First-principles data

At the PBE level, Fe7Ni (Im-3m) (-1.6% biaxial strain in the (111) plane) shows a density of states within about 0.2 eV of the Fermi energy of 1.012 states/eV per atom, a spin polarization near EF of -17.96 %, a highest spin moment of any atom of 2.528 Bohr magnetons, an energy relative to the unstrained structure of 6.820 meV atom⁻¹ and an avg. in-plane stress (+ = tension) of -5.783 GPa.

At the PBE level, tetragonal Ba2MnCdO4 (P4/mmm) shows a magnetic moment of 0.0 μ_B/atom.

At the r²SCAN level, tetragonal ordered Ge0.25Si0.75 (P-4m2) (remark: without LO-TO splitting) shows a highest optical phonon frequency at Γ of 494 cm-1. In the lab, Ge0.25Si0.75 (diamond-type random alloy, Fd-3m) shows a highest zone-centre phonon of 502 cm⁻¹ (film, 300 K, Raman scattering).

At the rVV10 level, trigonal InBSb2 (P3m1) shows a volume per atom of 27 Å3/atom.

At the MACE-MPA-0 (machine-learned potential) level, tetragonal LaYAl2O6 (I-42m) (remark: without LO-TO splitting) shows a highest optical phonon frequency at Γ of 738 cm-1.

At the PBE level, trigonal Al5GaN6 (P31m) shows a volume per atom of 11 Å3/atom.

According to PBEsol, trigonal ordered Mg0.5Zn0.5S0.5Se0.5 (P3m1) (uniaxial strain ∥ [0001]: +0.8%) has an energy relative to the unstrained structure of 0.354 meV atom⁻¹ and a uniaxial stress σ (positive in tension) of 0.668 GPa.

According to PBEsol, low quartz (SiO2) (biaxial ε∥ = +0.75%, (11-20) plane) has a volume per atom of 13 Å3/atom. As measured, unstrained SiO2 (P3221) has a volume of 13.03 Å³/atom (diffraction).

At the PBEsol level, a 2D form of CeLaTe6 (biaxial in-plane strain ε = -0.5%) shows a nearest-neighbor distance averaged over all atoms of 3.131 Å, an out-of-plane distance between the outermost atoms of 9.207 Å, a smallest first-neighbour distance of lanthanum of 3.216 Å and a maximum distance from La to its first-shell neighbors of 3.346 Å.

According to PBE+D3(BJ), rhombohedral Ge5Si2C3 (R3m) (+2.4% shear deformation between [0001] and [11-20]) has a density of states within about 0.2 eV of the Fermi energy of 0.174 states/eV per atom.

According to r²SCAN, a 2D form of ScInSe2Te has a calculated E_gap of 0.6 eV.

At the PW91 level, orthorhombic AuIn (Cmmm) shows a calculated E_gap of 0.0 eV. Experimentally, AuIn (phase not stated) has a band gap of 0 eV (a metal, no gap).

At the MACE-MPA-0 (machine-learned potential) level, monoclinic BaAl2TiO6 (P2_1/m) shows a volume per atom of 14 Å3/atom.

According to PET-OMAD-S (machine-learned potential), tetragonal HgGaSeTe (P4/mmm) has a volume per atom of 24 Å3/atom.

At the PET-OMAD-S (machine-learned potential) level, CdHgSSe (R3m) (-4.5% biaxial strain in the (0001) plane) shows a volume per atom of 25 Å3/atom.

At the rigid-ion Morse (force field) level, trigonal ZrGe2SiO8 (P3m1) shows a volume per atom of 23 Å3/atom.

At the PBE level, B1 CsF (biaxial ε∥ = +2%, (001) plane) shows a volume per atom of 29 Å3/atom. Measurements on unstrained CsF (Fm-3m) find a volume of 27.11 Å³/atom (diffraction).

According to PBEsol+D3(BJ), trigonal InGa2P3 (P3m1) (biaxial ε∥ = +0.5%, (0001) plane) has a calculated lowest direct band-gap energy E_dir of 1.030 eV.

According to r²SCAN, beta-InSe (P6_3/mmc) (remark: doubtful: it includes the strain energy of another functional's geometry) has a formation energy from the elements of -0.7 eV/atom. As measured, InSe (phase not stated) has a formation enthalpy of -118 kJ/mol (powder, 298.15 K, uncertainty 13 kJ/mol, auxiliary data not documented, oxygen combustion calorimetry).

At the PBE+D3(BJ) level, MgCl2 (Cmcm) shows a static dielectric constant ε0 of 7.

At the PBEsol+D3(BJ)+SOC level, tetragonal ZnIn2S4 (I-4) shows a me* of 0.18 m₀.

At the PBE level, tetragonal Ca2FeMoAs4 (P-4m2) (at p = 6 GPa) shows a lattice parameter a of 3.813 Å, a cell length c of 10.36 Å, a mass per unit volume of 5.861 g/cm3, a nearest-neighbor distance averaged over all atoms of 2.669 Å and a mean first-shell distance at the As site of 2.729 Å.

At the LDA level, cubic LiCdPtSn (F-43m) shows a calculated E_gap of 0.0 eV.

At the PET-OMAD-S (machine-learned potential) level, tetragonal BaAl2 (P4/nmm) shows a volume per atom of 28 Å3/atom.